DFT results

formula, space group, system, experiment, method, result
Cs2Sn2IBr5, "P4/mbm, no. 127", -, "Cs2Sn2IBr5 (alloy, Pm-3m): band gap = 1.71 eV (diffuse reflectance)", HSE06, theoretical band gap 0.93 eV
TiOI, "Pmmn, no. 59", "gap: HSE06, wavelength: 589, thickness: 500", -, r2SCAN+U+rVV10 with independent particles and HSE06's gap, spread of the onset of absorption between polarisations 0.19 eV; absorption coefficient at 589 nm 0.03 per μm; limiting solar efficiency of a film 500 nm thick 8.6 %; electronic permittivity by independent particles 5.01
LiBeBrCl2, "Cmc2_1, no. 36", -, -, PBE, density 2.31 g/cm³; cohesive energy 3.41 eV/atom
Eu2C6HS, "P3m1, no. 156", -, -, r2SCAN, bulk modulus 103 GPa
chromium zirconium sulfide Cr3Zr4S8, "P-3m1, no. 164", -, -, r2SCAN, density 4.78 g/cm³; energy above competing phases 33 meV/atom; cohesive energy 5.24 eV/atom; states at Fermi level 0.31 per eV per atom
cesium mercury nickel chloride Cs2HgNiCl6, "I4/mmm, no. 139", -, -, r2SCAN+rVV10, volume 27.6 Å³/atom
AgB3O5, "C2, no. 5", -, -, r2SCAN+rVV10, net moment 0.00 μB/atom
LiBO2 (010), "Pna2_1, no. 33", -, -, "DD-RSH-CAM, with the vacuum from r2SCAN", ionisation energy by DD-RSH-CAM 9.64 eV; electron affinity by DD-RSH-CAM -2.82 eV
magnesium cadmium telluride Mg3Cd2Te5, "C2, no. 5", -, -, r2SCANh, theoretical least direct gap 2.78 eV; density 4.55 g/cm³; energy above competing phases 2 meV/atom
cesium silver copper fluoride Cs2AgCuF6, "Fm-3m, no. 225", -, -, r2SCAN+rVV10, net moment 0.00 μB/atom
vanadium palladium arsenide VPdAs, "Pnma, no. 62", -, -, r2SCAN, volume 15.5 Å³/atom
V5Pd, P-3m1, no spin, -, PBE, density 7.31 g/cm³; cohesive energy 5.15 eV/atom; states at Fermi level 1.04 per eV per atom
Sr2Mn2BiAs3, Imm2, -, -, r2SCAN+rVV10, volume 24.6 Å³/atom
lutetium sulfide LuS2, "P2_1/c, no. 14", -, -, PBE, bulk modulus 83 GPa
ScCuPb intermetallic, "Pnma, no. 62", -, -, r2SCAN, volume 20.0 Å³/atom
GdCrNiB6, Imm2, -, -, r2SCAN, net moment 0.66 μB/atom